* CsBe2BO3F2 (R32), at 5 GPa: LAK volume 12.3 Å³/atom; vs experimental value: CsBe2BO3F2 (R32) at ambient pressure: volume = 13.58 Å³/atom (293 K, diffraction)
* ScSn3Si4 (Pm-3m): GGA-PBE volume 22.3 Å³/atom
* CrCl2 (Pnn2): GGA-PBEsol volume 21.5 Å³/atom; vs experimental value: CrCl2 (Pnnm): volume = 22.88 Å³/atom (diffraction)
* HfCl4 (P2/c): PET-OMAD-S+D3(BJ) (machine-learned potential) volume 25.4 Å³/atom; vs experimental value: volume = 27.35 Å³/atom (diffraction)
* ZnCdHfGeO6 (R3): GGA-PBE volume 11.4 Å³/atom
* rhombohedral double perovskite Ba2BiTaO6, biaxially strained by -2% in the (0001) plane: revTPSS volume 15.7 Å³/atom
* ordered Rb0.75Cs0.25Cl0.75I0.25 (Pm-3m), under uniaxial strain of +2% in the [110] direction: SevenNet-l3i5 (machine-learned potential) volume 43.7 Å³/atom
* Zn2Sn2C3 (R3m): SevenNet-l3i5 (machine-learned potential) volume 14.6 Å³/atom
* Si3CGe2 (P3m1): SCAN volume 17.5 Å³/atom
* RuNbO4 (Cmmm): GGA-PBEsol volume 11.0 Å³/atom
* Na2H2BiI (Pm): MACE-MPA-0 (machine-learned potential) (remark: doubtful: it relaxed to a cell whose proportions differ from the given one's by over 8%) volume 26.2 Å³/atom
* IrPtNi2Si4 (Pm): BLYP volume 14.4 Å³/atom
* PtSn3P2 (P1), biaxially strained by -1.6% in the (001) plane: GGA-PBEsol volume 22.2 Å³/atom
* ordered Hf0.75Zr0.25O2 (I-42m): r²SCAN+SOC volume 11.1 Å³/atom
* PbCl2 (P42/mnm): SevenNet-0 (machine-learned potential) volume 34.7 Å³/atom; vs experimental value: PbCl2 (Pnma): volume = 25.91 Å³/atom (diffraction)
* ordered CsPbCl1.5Br1.5 (P-4m2): PET-OMAD-S (machine-learned potential) volume 38.1 Å³/atom
* cubic CsSnBr3 (Pm-3m), under uniaxial strain of -1% in the [110] direction: PBE+D3(BJ) volume 39.5 Å³/atom
* Ta3V2N5 (Amm2): r2SCAN meta-GGA volume 9.9 Å³/atom
* Y2Sc3AlN6 (C2/m): r2SCAN meta-GGA volume 12.0 Å³/atom
* SnSi3CGe3 (Cm), biaxially strained by +1.5% in the (100) plane: GGA-PBEsol volume 20.2 Å³/atom
* zinc blende GaAs (F-43m), under uniaxial strain of +4.5% in the [110] direction: bond-order (force field) volume 23.2 Å³/atom; vs experimental value: unstrained GaAs (F-43m): volume = 22.59 Å³/atom (diffraction)
* Cu3AsSe4 (I-42m), -0.75% biaxial strain in the (100) plane: PET-OMAD-S (machine-learned potential) volume 20.8 Å³/atom
* HfGe4SiN8 (C2/m), under uniaxial strain of -2.25% in the [001] direction: PET-OMat-S (machine-learned potential) volume 10.4 Å³/atom
* MnCo (R-3m), under uniaxial strain of +1% in the [11-20] direction: MACE-MPA-0 (machine-learned potential) volume 10.8 Å³/atom